Simulation summary

According to PBEsol, CuSiSbS [R3m, #160] (remark: doubtful: two programs disagree under PBEsol) has a lattice thermal conductivity (κ<sub>xx</sub> + κ<sub>yy</sub> + κ<sub>zz</sub>)/3 at 300 K of 14.63 W m-1 K-1, a lattice contribution to the thermal conductivity normal to the c axis at 300 K of 15.55 W m-1 K-1 and an average κ<sub>L</sub> at 300 K (isotopically pure) of 14.86 W m-1 K-1.

Measurements on ZnGeAs2 (I-42d) find a volume of 22.40 Å³/atom (diffraction). According to PET-OMAD-S+D3(BJ) (machine-learned potential), chalcopyrite ZnGeAs<sub>2</sub> [I-42d, #122] has a V/N of 21.7 Å³/atom.